Computed values

| Crystal | Space group | System | Theory | Incompressibility [GPa] | measured |
|---|---|---|---|---|---|
| Hf2CuAl | P4/mmm | on the lattice of Ti2CuAl | DFT (PBEsol) | 218 | - |
| MgCu2-type ZrV2 | - | - | PET-MAD-S 1.6 (machine-learned potential) | 107 | bulk modulus 135.1 GPa (resonant ultrasound spectroscopy) |
| B2 CoGa | Pm-3m, no. 221 | - | MACE-MPA-0 (machine-learned potential) | 178 | - |
| hcp Re | - | - | PET-OMAD-S (machine-learned potential) | 331 | bulk modulus 370 GPa |
| B2 CsBr | - | - | DFT (PBE) | 12 | bulk modulus 15.6 GPa (cubic, single crystal, 298 K, from single-crystal elastic constants) |
| rocksalt KBr | - | at 1.5 GPa | DFT (PBEsol) | 23 | KBr (Fm-3m) at ambient pressure: bulk modulus 15.4 GPa (298 K, compressibility) |
| W | - | - | DFT (PBEsol) | 326 | bulk modulus 310 GPa (bcc, 298 K) |
| BeAlNi2 | Fm-3m | - | PET-OMAD-S (machine-learned potential) | 168 | - |
| C15 LaMg2 | Fd-3m | - | PET-MAD-S 1.6 (machine-learned potential) | 32 | - |
| GaP | - | - | DFT (PBEsol) | 85 | bulk modulus 90 GPa (zincblende, 300 K) |
| RbK3Br4 | Pm-3m, no. 221 | - | PET-OMAD-S (machine-learned potential) | 15 | - |
| B2 ScCu | - | - | SCAN | 106 | - |
| GaIn2P3 | P3m1, no. 156 | - | PET-OMAD-S (machine-learned potential) | 68 | - |
| TaZr2C2N | P3m1 | - | r2SCAN meta-GGA | 265 | - |
| SrGaGeH | P3m1, no. 156 | - | PET-OMAD-S (machine-learned potential) | 49 | - |
| ZnHgSeTe | R3m | - | PET-OMAD-S (machine-learned potential) | 47 | - |
| rocksalt CaS | - | - | DFT-LDA | 68 | bulk modulus 64 GPa |
| L21 ZrNi2Ga | - | - | PET-OMAD-S (machine-learned potential) | 154 | - |
| B2AsSb | R3m, no. 160 | - | DFT (PBEsol) | 119 | - |
| rocksalt ScBi | Fm-3m, no. 225 | - | PET-OMAD-S (machine-learned potential) | 59 | - |
| NbMo3N4 | P-6m2 | - | r2SCAN meta-GGA | 358 | - |
| B3AlP4 | P3m1, no. 156 | - | PET-OMAD-S (machine-learned potential) | 128 | - |
| AgMo3 | Pm-3m, no. 221 | - | EAM (force field) | 154 | - |
| Zn2SeO | P-4m2 | - | DFT (PBEsol) | 93 | - |